Simulation summary

CHf2S5Zr4 (No. 156) by SevenNet-0 (machine-learned potential) (remark: doubtful: it relaxed to a cell whose proportions differ from the given one's by over 8%) => VRH shear modulus G 47.14 GPa, Hill-averaged Young's modulus 126.7 GPa, second-order elastic constant C11 215.3 GPa, second-order elastic constant C12 100.9 GPa, second-order elastic constant C13 97.49 GPa, second-order elastic constant C33 193.8 GPa
SrAu5 intermetallic (No. 191) by PBEsol => atomic volume 20.8 Å³/atom; vs observed: volume = 21.10 Å³/atom (diffraction)
potassium lithium bismuth oxide (KLiBi2O6) (No. 160), on the lattice of KLiNb2O6 by LAK => electronic density of states near the Fermi level (within about 0.2 eV) 0.992 states/eV per atom
AlCu intermetallic (No. 187), +2% uniaxial strain along [1-100], other dimensions held by PBE => lowest optical-branch frequency at the BZ center (negative for an imaginary mode) 166.8 1/cm